DFT results

We ran r2SCAN meta-GGA on ZnNa$_{2}$SiSe$_{4}$ (I-42m, #121) and found that its volume per atom is 22.7 Å^3/atom.
When Pb$_{5}$Sn$_{3}$ (P-43m, #215) is calculated with MS1, the volume per atom is 38.9 Å^3/atom.
When ordered Cs$_{0.5}$Na$_{0.5}$H (R3m, #160) is calculated with DFT (PBEsol), the volume per atom is 21.1 Å^3/atom.
When NiZr$_{3}$O (Cmcm, #63) is calculated with PET-OMAD-S (machine-learned potential), the volume per atom is 15.6 Å^3/atom.
We ran DFT (PBEsol) on AlIn$_{3}$P$_{3}$Sb (Pmm2, #25) ((100) in-plane biaxial strain of +1%) and found that its volume per atom is 26.5 Å^3/atom.
We ran DFT (PBEsol) on GaAgScLi (I-4m2, #119) and found that its volume per atom is 16.1 Å^3/atom.
When TaRhNi2 (P4/mmm) is calculated with PET-OMAD-S (machine-learned potential), the volume per atom is 12.7 Å^3/atom.
We ran SevenNet-0 (machine-learned potential) on Zr2N (P42/mnm) and found that its volume per atom is 16.2 Å^3/atom.
We ran r2SCAN+SOC on PdRuLa$_{2}$ (Fm-3m, #225) and found that its volume per atom is 23.4 Å^3/atom.
We ran r2SCAN+SOC on In$_{3}$AlAg$_{4}$Sc$_{4}$ (Imm2, #44) and found that its volume per atom is 20.3 Å^3/atom.
We ran r2SCAN+D3(BJ) on AlCdSbSe (R3m, #160) and found that its volume per atom is 28.5 Å^3/atom.
When InAl2P3 (Imm2) is calculated with PET-OMAD-S (machine-learned potential), the volume per atom is 21.9 Å^3/atom.
When Pb$_{2}$GeSiSe$_{8}$ (C2/m, #12) is calculated with HSE06 hybrid DFT, the volume per atom is 25.6 Å^3/atom.
When TiNb2WP4 (Pmm2) is calculated with OFR2, the volume per atom is 15.2 Å^3/atom.
We ran DFT (PBEsol) on Li$_{4}$Cs$_{2}$PSb (Pmm2, #25) and found that its volume per atom is 27.5 Å^3/atom.
When Pt$_{2}$YCa (P4/mmm, #123) (-0.75% [001] uniaxial strain) is calculated with HSE06 hybrid DFT, the volume per atom is 21.4 Å^3/atom.
We ran HSE06 hybrid DFT on Ca2BiBr (R-3m) (-1% uniaxial strain along [0001]) and found that its volume per atom is 33.3 Å^3/atom.
We ran DFT (PBEsol) on D019 GaFe$_{3}$ (P6$_{3}$/mmc, #194) and found that its volume per atom is 11.5 Å^3/atom. When GaFe3 (Pm-3m) is measured, the volume is 12.67 Å³/atom (diffraction).
We ran r2SCAN meta-GGA on RbMgTlF4 (I4mm) and found that its volume per atom is 16.3 Å^3/atom.
We ran r2SCAN+D3(BJ)-ATM on Rh$_{3}$Ru (I4/mmm, #139) and found that its volume per atom is 13.6 Å^3/atom.
When Al$_{2}$S$_{3}$ (R-3c, #167) (P = 4 GPa) is calculated with HSE06 hybrid DFT, the volume per atom is 16.5 Å^3/atom.
When In$_{3}$BN$_{3}$P (P3m1, #156) is calculated with optB88-vdW, the volume per atom is 15.1 Å^3/atom.
When InVO4 (F-43m) is calculated with PBEsol+U, the volume per atom is 26.9 Å^3/atom. As measured, InVO4 (Cmcm) has a volume of 13.53 Å³/atom (diffraction).
We ran optPBE-vdW on Al$_{3}$PtBa (I4mm, #107) and found that its volume per atom is 22.6 Å^3/atom.
We ran DFT (PBEsol) on PbSi$_{6}$C (P-42m, #111) and found that its volume per atom is 18.7 Å^3/atom.
We ran HISS on AlGa$_{4}$PSb$_{4}$ (R3m, #160) and found that its volume per atom is 26.7 Å^3/atom.
We ran LC-ωPBE on NbLaBa$_{2}$O$_{6}$ (C2/m, #12) (-1% [100] uniaxial strain) and found that its volume per atom is 15.9 Å^3/atom. When unstrained NbLaBa2O6 (C2/m) is measured, the volume is 16.10 Å³/atom (diffraction).
When Sc3Os2Au (P4/mmm) is calculated with HSE06 hybrid DFT, the volume per atom is 17.3 Å^3/atom.
When InGa3Al2P6 (P3m1) is calculated with MACE-MPA-0 (machine-learned potential), the volume per atom is 21.8 Å^3/atom.
When Zn$_{4}$SnSe$_{5}$ (Imm2, #44) is calculated with HSE06 hybrid DFT, the volume per atom is 25.6 Å^3/atom.
When AlV$_{2}$C MAX phase (P6$_{3}$/mmc, #194) is calculated with vdW-DF-cx, the volume per atom is 11.8 Å^3/atom.
When Rb$_{2}$SBr$_{6}$ (Fm-3m, #225) is calculated with PET-OMat-S (machine-learned potential), the volume per atom is 34.3 Å^3/atom.